IrSc$_{3}$O in Cmcm, sulfur-on-oxygen substitution (S$_\text{O}$), 1 of 6 replaced | DFT-r2SCAN | lattice parameter a 3.372 Å | unit cell dimension b 11.45 Å | c lattice constant 8.690 Å | mean dopant–neighbour distance over the 6 closest atoms 2.479 Å | ΔV$_{atom}$/V$_{atom}$ 4.070 %
RhLa$_{2}$Si$_{3}$ in P6/mmm, germanium-on-silicon substitution (Ge$_\text{Si}$), 1 of 12 replaced | DFT-r2SCAN | lattice parameter a 8.312 Å | c lattice constant 4.368 Å | mean dopant–neighbour distance over the 3 closest atoms 2.455 Å | ΔV$_{atom}$/V$_{atom}$ 0.436 %
Al$_{3}$InPAs$_{3}$ in P3m1, nitrogen-on-phosphorus substitution (N$_\text{P}$) (next to 3 Al and 1 In), 1 of 6 replaced | DFT-r2SCAN | lattice parameter a 4.008 Å | c lattice constant 26.47 Å | mean dopant–neighbour distance over the 4 closest atoms 2.107 Å | ΔV$_{atom}$/V$_{atom}$ -2.309 %
BiY$_{2}$Te in R$\bar{3}$m, sulfur-on-tellurium substitution (S$_\text{Te}$), 1 of 7 replaced | DFT-r2SCAN | lattice parameter a 4.397 Å | c lattice constant 21.41 Å | mean dopant–neighbour distance over the 6 closest atoms 2.814 Å | ΔV$_{atom}$/V$_{atom}$ -2.043 %
Cd$_{2}$KF$_{5}$ in Immm, sulfur-on-fluorine substitution (S$_\text{F}$) (3-fold site), 1 of 20 replaced | DFT-r2SCAN | lattice parameter a 3.538 Å | unit cell dimension b 5.704 Å | c lattice constant 11.98 Å | mean dopant–neighbour distance over the 3 closest atoms 2.572 Å | ΔV$_{atom}$/V$_{atom}$ 3.594 %
CsCl-type CoSi in Pm-3m, Fe substituting for Si, 1 in 16 | DFT-r2SCAN | lattice parameter a 2.767 Å | mean dopant–neighbour distance over the 8 closest atoms 2.432 Å | ΔV$_{atom}$/V$_{atom}$ 0.466 %
Al$_{11}$NbTi$_{4}$ in P4mm | DFT-r2SCAN | lattice parameter a 3.907 Å | c lattice constant 16.50 Å
ZnRuMn$_{2}$N in P4/mmm, magnesium-on-zinc substitution (Mg$_\text{Zn}$), 1 of 8 replaced | DFT-PBEsol | lattice parameter a 3.770 Å | c lattice constant 3.999 Å | mean dopant–neighbour distance over the 12 closest atoms 2.754 Å | ΔV$_{atom}$/V$_{atom}$ 0.508 %
La2Zn5Al3 in C222 | DFT-r2SCAN | lattice parameter a 6.119 Å | unit cell dimension b 6.124 Å | c lattice constant 10.63 Å
SnPd$_{2}$U$_{2}$ in P4/mbm | DFT-PBEsol | lattice parameter a 7.438 Å | c lattice constant 3.795 Å | D$_{calc}$ 12.77 g cm⁻³ | mean nearest-neighbour distance 2.815 Å | minimum atomic pair distance r$_{min}$ 2.767 Å [experimental value: a = 7.603 Å (X-ray diffraction)]
Zn$_{2}$Pd$_{8}$P in P4/mmm | DFT-r2SCAN | lattice parameter a 3.881 Å | c lattice constant 10.71 Å
ordered Sc$_{0.5}$Al$_{0.5}$N in P4mm, zirconium-on-scandium substitution (Zr$_\text{Sc}$) (site 1 of 3), 1 of 12 replaced | DFT-r2SCAN | lattice parameter a 3.073 Å | c lattice constant 12.74 Å | mean dopant–neighbour distance over the 6 closest atoms 2.171 Å | ΔV$_{atom}$/V$_{atom}$ 0.488 %
Cr2B in I4/mcm, Fe substituting for Cr, 1 in 16 | DFT-r2SCAN | lattice parameter a 5.103 Å | c lattice constant 4.226 Å | mean dopant–neighbour distance over the 15 closest atoms 2.496 Å | ΔV$_{atom}$/V$_{atom}$ -0.677 %
PtTiO$_{4}$ in I4$_{1}$md | DFT-r2SCAN | lattice parameter a 6.497 Å | c lattice constant 6.086 Å | D$_{calc}$ 7.936 g cm⁻³ | mean nearest-neighbour distance 1.947 Å | mean interatomic distance between oxygen and its 3 nearest neighbouring atoms 1.981 Å
Fe$_{2}$Si in P$\bar{3}$m1, molybdenum-on-silicon substitution (Mo$_\text{Si}$), 1 of 12 replaced | DFT-PBEsol | lattice parameter a 3.901 Å | c lattice constant 4.805 Å | mean dopant–neighbour distance over the 8 closest atoms 2.439 Å | ΔV$_{atom}$/V$_{atom}$ 1.559 %
AuAsTe in C2/m | DFT-PBEsol | lattice parameter a 12.18 Å | unit cell dimension b 5.901 Å | c lattice constant 4.087 Å | D$_{calc}$ 9.320 g cm⁻³ | mean nearest-neighbour distance 2.570 Å | β (conventional cell) 104.2 degrees
σ-Ni2P2O7 in P21/c | DFT-r2SCAN (remark: not the ground state) | lattice parameter a 4.462 Å | unit cell dimension b 9.876 Å | c lattice constant 5.200 Å [experimental value: a = 4.475, c = 5.212 Å (diffraction, on the paper's own axes)]
NiZnGa in Pmmm | DFT-r2SCAN | lattice parameter a 2.591 Å | unit cell dimension b 4.064 Å | c lattice constant 4.207 Å
orthorhombic TiCaO$_{3}$ | DFT-HSE06 | lattice parameter a 5.438 Å | unit cell dimension b 7.619 Å | c lattice constant 5.362 Å | D$_{calc}$ 4.064 g cm⁻³ | mean nearest-neighbour distance 2.030 Å | mean interatomic distance between calcium and its 8 nearest neighbouring atoms 2.508 Å [experimental value: a = 3.81 Å (perovskite, idealised cubic cell, true symmetry lower, on the paper's own axes), density 3.98 g/cm³ (perovskite)]
MgNiSi3 in C2/m, Fe substituting for Ni, 1 in 10 | DFT-PBEsol | lattice parameter a 3.741 Å | unit cell dimension b 21.29 Å | c lattice constant 3.811 Å | mean dopant–neighbour distance over the 5 closest atoms 2.220 Å | ΔV$_{atom}$/V$_{atom}$ 0.031 %
SrCaGe in F-43m | DFT-r2SCAN | lattice parameter a 7.422 Å
As$_{2}$Te$_{3}$ in P$\bar{1}$, silicon-on-arsenic substitution (Si$_\text{As}$), 1 of 14 replaced | rVV10 | lattice parameter a 4.146 Å | unit cell dimension b 4.148 Å | c lattice constant 10.15 Å | mean dopant–neighbour distance over the 6 closest atoms 2.909 Å | ΔV$_{atom}$/V$_{atom}$ -0.466 %
Nb$_{3}$TiC$_{2}$Sn$_{2}$ in P3m1, arsenic-on-tin substitution (As$_\text{Sn}$) (next to 6 Nb and 6 Sn), 1 of 8 replaced | DFT-r2SCAN | lattice parameter a 3.254 Å | c lattice constant 13.50 Å | mean dopant–neighbour distance over the 12 closest atoms 3.056 Å | ΔV$_{atom}$/V$_{atom}$ -1.271 %
Al$_{2}$NiTi in Cmcm | DFT-r2SCAN | lattice parameter a 3.964 Å | unit cell dimension b 9.239 Å | c lattice constant 6.257 Å | D$_{calc}$ 4.653 g cm⁻³ | mean nearest-neighbour distance 2.385 Å | minimum atomic pair distance r$_{min}$ 2.358 Å
Ni2AuIn2 in P3m1, Pd substituting for Au (6-fold site), 1 in 6 | DFT-r2SCAN | lattice parameter a 4.299 Å | c lattice constant 10.53 Å | mean dopant–neighbour distance over the 6 closest atoms 2.604 Å | ΔV$_{atom}$/V$_{atom}$ -0.549 %
Mo$_{4}$Ti in R$\bar{3}$m, tantalum-on-titanium substitution (Ta$_\text{Ti}$), 1 of 7 replaced | DFT-r2SCAN | lattice parameter a 4.453 Å | c lattice constant 13.69 Å | mean dopant–neighbour distance over the 14 closest atoms 2.918 Å | ΔV$_{atom}$/V$_{atom}$ 0.408 %
Al4CO4 in Cmc21, Ge substituting for C, 1 in 6 | DFT-r2SCAN | lattice parameter a 5.813 Å | unit cell dimension b 8.611 Å | c lattice constant 9.243 Å | mean dopant–neighbour distance over the 4 closest atoms 2.278 Å | ΔV$_{atom}$/V$_{atom}$ 3.839 %
Ga$_{3}$In$_{4}$Sb$_{7}$ in I$\bar{4}$m2, germanium-on-gallium substitution (Ge$_\text{Ga}$) (site 2 of 2), 1 of 6 replaced | DFT-r2SCAN | lattice parameter a 4.529 Å | c lattice constant 44.66 Å | mean dopant–neighbour distance over the 4 closest atoms 2.735 Å | ΔV$_{atom}$/V$_{atom}$ 0.919 %
Zr2Sn2SSe7 in P3m1, Al substituting for Sn (next to 6 Se), 12.5% Al | r2SCAN+D3(BJ) | lattice parameter a 3.760 Å | c lattice constant 24.66 Å | mean dopant–neighbour distance over the 6 closest atoms 2.593 Å | ΔV$_{atom}$/V$_{atom}$ -1.149 %
SnGe$_{2}$Te$_{3}$ in Cm, lithium-on-germanium substitution (Li$_\text{Ge}$) (site 4 of 4), 1 of 12 replaced | DFT-r2SCAN | lattice parameter a 7.813 Å | unit cell dimension b 4.268 Å | c lattice constant 21.10 Å | mean dopant–neighbour distance over the 6 closest atoms 3.081 Å | ΔV$_{atom}$/V$_{atom}$ -1.701 %
AgNb$_{13}$Ba$_{2}$O$_{18}$ in Fmm2 | DFT-r2SCAN | lattice parameter a 8.296 Å | unit cell dimension b 8.477 Å | c lattice constant 25.16 Å
ZnSe in R3m, aluminum-on-zinc substitution (Al$_\text{Zn}$) (site 1 of 3), 1 of 12 replaced | DFT-r2SCAN | lattice parameter a 4.025 Å | c lattice constant 29.65 Å | mean dopant–neighbour distance over the 4 closest atoms 2.437 Å | ΔV$_{atom}$/V$_{atom}$ 1.605 %